First-principles data

PuRu (space group #221), ε_[110] = +0.8%, uniaxial by PBEsol+SOC (remark: doubtful) => magnetic moment 1.92 Bohr magnetons per atom
AuCuPd2Sn2 (space group #156), ε_[1-100] = +1%, uniaxial by HSE => mean density of states in a window of roughly ±0.2 eV centred on EF 0.254 states/eV per atom, E(ε) − E(0) -0.038 meV per atom, stress along the uniaxial loading direction (positive for tension) 0.102 GPa
Ir3Sn4 (space group #12), ε_[100] = -2.4%, uniaxial by PET-OMAD-S (machine-learned potential) => E(ε) − E(0) 5.528 meV per atom, stress along the uniaxial loading direction (positive for tension) -3.640 GPa
CoTeBr (space group P21/m) by SCAN => theoretical minimum direct band gap 1.095 eV
CoO8Sr4Ti (space group #65), external pressure of 4 GPa by MACE-MPA-0 (machine-learned potential) => volume 13.1 Å^3/atom
PdRhTi6 (space group #200) by HSE (remark: doubtful: the average over energy may be far from the value at the Fermi level itself, and can even change the other way) => mean density of states in a window of roughly ±0.2 eV centred on EF 1.016 states/eV per atom
C4H12AgN2O6 (space group C2/c) by TM (remark: doubtful: it includes the strain energy of another functional's geometry) => heat of formation -0.58 eV atom⁻¹
Ba2MnTeO6 (space group P4/mmm) by HSE => mean density of states in a window of roughly ±0.2 eV centred on EF 0.088 states/eV per atom, spin polarization near the Fermi level 41.73 %, max. atomic spin moment ms 3.874 Bohr magnetons; vs observed: Ba2MnTeO6 (Fm-3m): ordered moment = 4.34 μB (for Mn, 2.1 K, neutron powder diffraction)